Calculations on sulphur (S) in C222₁ (+1.5% biaxial strain in the (001) plane) with HSE06+D3 yield an a of 5.504 Å, a unit-cell edge length b of 8.637 Å, a lattice constant c of 4.841 Å, a crystal density of 1.851 g/cm3, an average nearest-neighbor distance ⟨dNN⟩ of 2.007 Å and a shortest S nearest-neighbour distance of 2.007 Å. When unstrained S (octahedral (orthorhombic), Fddd) is measured, the density is 2.07 g/cm³ (273 K).
With r2SCAN, we obtain for BaO₃Ta in P4/mmm a D(E) averaged from about 0.4 eV below to about 0.4 eV above EF of 0.236 states/eV per atom.
Calculations on Pb₂Te₃ in R3̄m with r2SCAN+rVV10 yield a lowest optical phonon frequency at Γ (imaginary shown as negative) of 39.21 cm^-1.
Calculations on Cu₂Te₃Zr in C2/m with r2SCAN+rVV10+SOC yield a D(E) averaged from about 0.4 eV below to about 0.4 eV above EF of 0.100 states/eV per atom.
Calculations on cubic perovskite barium metasilicate with optPBE-vdW yield a bulk modulus B of 179 GPa.
Calculations on copper germanide (Cu₃Ge) in Pm3̄m with HSE06 yield a lowest optical phonon frequency at Γ (imaginary shown as negative) of 132.3 cm^-1.
Calculations on scandium niobate (ScNbO₄) in I4₁/a with MACE-MPA-0 (machine-learned potential) (remark: doubtful: the cell is unstable against strain in DFT) yield a C11 of 301.9 GPa, a C12 of 134.8 GPa, a C13 of 63.01 GPa, a C33 of 184.3 GPa and a C44 of -4.45 GPa.
With optPBE-vdW, we obtain for TeZr₂ in P6₃/mmc (remark: without LO-TO splitting) a highest Γ-point phonon frequency of 228 cm^-1.
With PBEsol, we obtain for AgGeHf in P6̄m2 (remark: doubtful) a mean magnitude of the group velocity on the Fermi surface of 2.895 10⁵ m/s.
Calculations on Al₂GaP₃ in Imm2 (+2% uniaxial strain along [100]) with r2SCAN yield an a of 3.943 Å, a unit-cell edge length b of 11.59 Å, a lattice constant c of 5.412 Å, a crystal density of 2.908 g/cm3, an average nearest-neighbor distance ⟨dNN⟩ of 2.367 Å and a shortest Al nearest-neighbour distance of 2.366 Å.
With AM05, we obtain for Pt₂RhSn₂ in P3̄m1 (on the lattice of RhPt2Ga2) a D(E) averaged from about 0.2 eV below to about 0.2 eV above EF of 0.607 states/eV per atom.
With GW (G₀W₀@HSE06), we obtain for ScGaN2 in P-3m1 a calculated smallest valence-to-conduction band gap at the same k-point of 2.216 eV.
Calculations on Mo3Rh2Pt in P4/mmm with HSE12s yield a calculated VBM–CBM gap of 0.0 eV.
With PET-OMAD-S (machine-learned potential), we obtain for Br₃CdCl₃PRb in P1 (remark: without LO-TO splitting) a highest Γ-point phonon frequency of 398 cm^-1.
With PBEsol, we obtain for Al₃CoGe₂Nb₃ in P6̄2m a D(E) averaged from about 0.2 eV below to about 0.2 eV above EF of 0.408 states/eV per atom, a Hill shear modulus of 74.41 GPa, a VRH Young's modulus of 194.8 GPa, a C11 of 247.0 GPa, a C12 of 134.0 GPa and a C13 of 130.6 GPa.
With HSE12, we obtain for nickel (Ni) in Pm3̄n a calculated VBM–CBM gap of 0.0 eV. In the lab, Ni (Fm-3m) shows a band gap of 0 eV (a metal, no gap).
Calculations on RhCuAl6 in P4/mmm with r2SCAN yield a phonon contribution to the basal-plane electrical resistivity at 300 K of 15.57 μΩ-cm, a c-axis ρe-ph at 300 K of 15.22 μΩ-cm, a total EPC strength λ of 0.514 and an electron MFP at 300 K of 7.420 nm.
Calculations on GaLaRh in Amm2 with r2SCAN-L yield a D(E) averaged from about 0.4 eV below to about 0.4 eV above EF of 0.698 states/eV per atom.
With HSE06, we obtain for InNbRbTe₄Tl in I222 a calculated VBM–CBM gap of 1.6 eV.
Calculations on Al₃PtTiW in Amm2 with r2SCAN+SOC yield a D(E) averaged from about 0.2 eV below to about 0.2 eV above EF of 0.338 states/eV per atom.
Calculations on HgPd₇ in Fm3̄m with optB88-vdW yield an atomic volume of 16 Å^3/atom.
With r2SCAN+D3(BJ), we obtain for WSSe in R3m (at 4 GPa) an atomic volume of 18 Å^3/atom.
With mTASK, we obtain for Ge₂O₆Zr in P3̄1m (+6.75% shear strain between [11-20] and [0001]) a calculated smallest valence-to-conduction band gap at the same k-point of 5.153 eV.
With RS-DDH, we obtain for Be2SSe in I-42d (+1.6% uniaxial strain along [100], other dimensions held) a calculated VBM–CBM gap of 3.9 eV.